[r2SCAN meta-GGA] monoclinic FeNi (#5), (100) facet, 6.0 Å film: work function Φ = 5.02 eV
[DFT (PBE)] Au (gold), (111) facet, 14.5 Å film: work function Φ = 5.19 eV; vs expt.: work function 5.31 eV (fcc, (111) face)
[DFT (PBEsol)] rock-salt zinc(II) oxide, (110) facet, 4.5 Å film: work function Φ = 4.99 eV; vs expt.: ZnO (P63mc): work function 4.6 eV
[DFT (PBEsol)] PdIn (Pm-3m), (110) surface, 6.9 Å film: work function Φ = 4.51 eV
[vdW-DF] trigonal MoSiC2 (#156), (11-20) facet, 7.8 Å film: work function Φ = 4.59 eV
[DFT-LDA] VHfO4, (010)-oriented slab, about 13 Å thick ({110} on the underlying tetragonal axes): work function Φ = 5.17 eV
[revPBE+D3(BJ)] trigonal Te (P3121), (10-11) surface, 11.6 Å film: work function Φ = 5.06 eV; vs expt.: Te (P3121): work function 4.7 eV (contact potential)
[optB88-vdW] TaWN2 (Imm2), (100) surface, 7.2 Å film: work function Φ = 4.82 eV
[DFT (PBEsol)] TaSe2, Cl substituting for Se in a sheet, 12.5% Cl (remark: doubtful): work function Φ = 5.30 eV
[DFT (PBE)] Fe3C (iron carbide), (100)-oriented slab, about 8 Å thick, with Ru for the outermost Fe: work function Φ = 4.25 eV
[DFT (PBE)] orthorhombic Ni3CoB2 (#42), (110) facet, 3.6 Å film: work function Φ = 4.65 eV
[DFT-LDA] hexagonal TaP (tantalum phosphide) (#187), (11-20) facet, 11.5 Å film: work function Φ = 4.44 eV
[DFT (PBE)] ZrSi (zirconium monosilicide), (010)-oriented slab, about 8 Å thick, with C for the outermost Si: work function Φ = 2.94 eV
[optB88-vdW] monoclinic ordered W0.5Mo0.5S0.25Te1.75 (#6), freestanding sheet, 2 layers (remark: doubtful): work function Φ = 4.51 eV
[r2SCAN meta-GGA] trigonal MoNbCN (#156), (11-20) facet, 4.4 Å film: work function Φ = 3.95 eV
[DFT (PBEsol)] hexagonal NbSiC2 (#186), (11-20) facet, 4.8 Å film: work function Φ = 4.08 eV
[DFT-LDA] rhombohedral AlCu (#166), (11-20) facet, 8.2 Å film: work function Φ = 4.69 eV
[DFT (PBE)] orthorhombic TiZrHfN3 (#44), (010) facet, 8.9 Å film: work function Φ = 2.10 eV
[DFT-LDA] NbTaC (P3m1), (11-20) surface, 6.3 Å film: work function Φ = 3.79 eV
[r2SCAN meta-GGA] Ti (titanium), (10-10)-oriented slab, about 13 Å thick, with Al for the outermost Ti: work function Φ = 4.73 eV
[DFT-LDA] orthorhombic PtGe2 (platinum digermanide) (#58), (010) facet, 15.5 Å film: work function Φ = 4.82 eV
[DFT (PBE)] WGeSi (I4mm), (100) surface, 6.6 Å film: work function Φ = 4.82 eV
[DFT (PBE)] CoPdO2 delafossite, (11-20) facet, 7.2 Å film: work function Φ = 4.68 eV; vs expt.: CoPdO2 (R-3m): work function 7.8 eV (single crystal, (0001) face, scanning tunnelling microscopy)
[DFT (PBEsol)] GaFe3, (110)-oriented slab, about 8 Å thick, with Ru for the outermost Fe: work function Φ = 4.77 eV
[DFT-LDA] SnMoS2Se2 (Cm), sheet, 2 layers: work function Φ = 5.74 eV
[DFT (PBE)] 2H-NbLiS2 (#194), (11-20) facet, 5.0 Å film: work function Φ = 4.32 eV
[r2SCAN meta-GGA] rutile VO2 (P42/mnm), (001) surface, 7.0 Å film: work function Φ = 5.06 eV; vs expt.: VO2 (P21/c): work function 4.81 eV
[WC] orthorhombic VHfSi4 (#38), (010) facet, 3.6 Å film: work function Φ = 4.56 eV
[DFT (PBEsol)] monoclinic PtIrSi2 (#11), (010) facet, 8.9 Å film: work function Φ = 4.94 eV
[DFT-LDA] tetragonal In3P2As (#139), (100) facet, 5.9 Å film: work function Φ = 4.85 eV
[r2SCAN meta-GGA] orthorhombic Ni3Hf2Si4 (#64), (110) facet, 9.6 Å film: work function Φ = 4.49 eV
[r2SCAN meta-GGA] CsCl-type AgLi (#221), (110) facet, 6.7 Å film: work function Φ = 3.54 eV